DFT results

HSE06 predicts that ordered Sn0.2Si0.8C (P3m1, No. 156) (-2% uniaxial strain along [1-100]) has a theoretical direct band gap of 3.147 eV.

AM05 gives In2AlP2As (P3m1, No. 156) a harmonic mean of the directional hole effective masses of 0.139 mₑ.

PET-OMat-S (machine-learned potential) gives NiCuAl2 (P4/mmm, No. 123) (+3% uniaxial strain along [001]) a lowest q = 0 optical phonon frequency ν_opt (minus sign if imaginary) of 141.2 cm-1.

PBE predicts that SnWO5 (Pmn21, No. 31) (-3% biaxial strain in the (001) plane, other dimensions held) has an electron effective mass of 0.50 mₑ.

PBE gives Zr3WMo2N6 (P3m1, No. 156) an electronic density of states near the Fermi level (within about 0.4 eV) of 0.451 states/eV per atom.

r2SCAN predicts that L21 MnNi2Sb has a cell volume per atom of 13.7 Å^3/atom. As measured, it has a volume of 13.50 Å³/atom (diffraction).

PET-OMat-S (machine-learned potential) gives BaSn2 (P-3m1, No. 164) a VRH shear modulus G of 16.37 GPa, an E_Hill of 41.25 GPa, an elastic constant C11 of 58.99 GPa, an elastic constant C12 of 23.47 GPa, an elastic constant C13 of 17.37 GPa and an elastic constant C33 of 34.49 GPa.

r2SCAN gives HfMo2TiO8 (P2/m, No. 10) an electronic density of states near the Fermi level (within about 0.4 eV) of 0.300 states/eV per atom, a spin polarisation in the vicinity of the Fermi level of 99.37 % and a highest spin moment of any atom of 1.048 μ_B.

PBEsol gives Cu2ScGaO4 (P-3m1, No. 164) (at 3 GPa) a theoretical bandgap energy of 1.14 eV.

LDA (VWN) predicts that ZrSi2-type HfGe2 has an electronic density of states near the Fermi level (within about 0.2 eV) of 0.277 states/eV per atom.

PBE+SOC gives Na2H2SbCl (Pm, No. 6) a theoretical direct band gap of 0.816 eV.

PBEsol predicts that Ba2ZnMoO6 (Fm-3m) (remark: without LO-TO splitting) has a highest-frequency Γ mode without LO–TO splitting of 768 cm-1. In the lab, Ba2ZnMoO6 (Fm-3m) shows a highest zone-centre phonon of 785 cm⁻¹ (powder, Raman).

PBEsol+D3(BJ) predicts that Ga5AlN6 (Cm, No. 8) (remark: doubtful: it includes the strain energy of another functional's geometry) has a ΔH_f of -0.74 eV atom⁻¹.

HSE03 gives an atomically thin sheet of Ge2PBr a valence band maximum below the vacuum level of 5.58 eV.

PBE gives NbNiSi4 (F222, No. 22) (at 8 GPa) an electronic density of states near the Fermi level (within about 0.2 eV) of 0.675 states/eV per atom.

LDA predicts that Ba2ZrTiO6 (P4/mmm, No. 123) (+2.4% uniaxial strain along [100]) has a strain energy E_s of 6.333 meV atom⁻¹ and a uniaxial tensile stress (negative in compression) of 6.460 GPa.

PBEsol predicts that GeSiSb2O (Cc, No. 9) (+2% uniaxial strain along [001], other dimensions held) has a strain energy E_s of 1.251 meV atom⁻¹ and a uniaxial tensile stress (negative in compression) of 0.915 GPa.

LDA predicts that Li2TaNbO6 (C2/m, No. 12) has a volumetric mass density of 5.587 g/cm³, a nearest-neighbor distance averaged over all atoms of 1.968 Å, an a-axis length of 4.991 Å, a lattice parameter b of 9.523 Å, a c of 9.863 Å and a conventional-cell β of 103.3 degrees.

PBE+D3(BJ) predicts that WMoSe2Te2 (P3m1, No. 156) (-0.5% biaxial strain in the (0001) plane) has a theoretical bandgap energy of 0.62 eV.

AM05 gives TaSbS5 (I4mm, No. 107) (remark: doubtful: it includes the strain energy of another functional's geometry) a ΔH_f of -0.10 eV atom⁻¹.

PBEsol predicts that Co2PtAl (Pmmm) (+1.6% biaxial strain in the (100) plane, other dimensions held) has a nearest-neighbor distance averaged over all atoms of 2.545 Å, a d_min(Co–first shell) of 2.497 Å and a distance from cobalt to the furthest atom in its first coordination sphere of 2.716 Å.

PBE gives In2GaAlO6 (R3) (-0.8% biaxial strain in the (0001) plane) an a-axis length of 5.248 Å, a c of 14.03 Å, a volumetric mass density of 6.286 g/cm³, a nearest-neighbor distance averaged over all atoms of 1.988 Å, a d_min(Al–first shell) of 1.939 Å and a distance from aluminum to the furthest atom in its first coordination sphere of 1.980 Å.

EAM (force field) gives Au (at 2 GPa) a cell volume per atom of 16.8 Å^3/atom. As measured, Au (Fm-3m) at ambient pressure has a volume of 16.88 Å³/atom (293 K, diffraction).

SevenNet-0 (machine-learned potential) predicts that KBiZr2O6 (Pmm2, No. 25) has a cell volume per atom of 15.1 Å^3/atom.